Compound	Space group	Case	Theory	Remark	Result	lab value
monoclinic MnIrO4	P2/m	(100) in-plane biaxial strain of -2%	HSE06	doubtful	net magnetic moment 0.33 μB per atom	-
Sn3Si4C5	P3m1	-	MACE-MPA-0 (machine-learned potential)	-	volume 14.8 Å³ per atom	-
orthorhombic Fe5Ir	Amm2	-	optB86b-vdW	doubtful	largest spin moment on one atom 0.000 μB	-
orthorhombic CaTiN2	Pmmn	-	DD-r2SCANH	-	calculated smallest direct gap 1.750 eV	-
tetragonal HfZrN2O	I4mm	-	LDA	-	calculated smallest direct gap 2.005 eV	-
C5H6N2S5	P-1	-	HSE12s	-	mean electron effective mass 1.30 electron masses	-
orthorhombic BaYLiSSe2	Cmcm	-	SevenNet-l3i5+D3(BJ) (machine-learned potential)	-	lowest optical phonon at the zone centre (negative if imaginary) 58.17 cm⁻¹	-
antifluorite Rb2O	Fm-3m	pressurized to 1 GPa	r²SCAN	-	volume 24.8 Å³ per atom	Rb2O (Fm-3m) at ambient pressure: volume 25.52 Å³/atom (diffraction)
Cu3CS4	I-42m	+0.5% uniaxial strain along [001]	HISS	-	calculated band gap 0.00 eV	-
orthorhombic Sc2PdGa2	Amm2	at the lattice parameters of Sc2NiGa2	r²SCAN	-	density of states within about 0.2 eV of the Fermi level 0.600 states/eV per atom	-
9R-ZnS	R3m	-	HSE06	-	volume 20.0 Å³ per atom	ZnS (P63mc): volume 19.81 Å³/atom (diffraction)
orthorhombic AlGaS2Te	Pmm2	strained +3% in shear between [100] and [001]	TM	-	hole mass (harmonic mean over directions) 2.038 m_e	-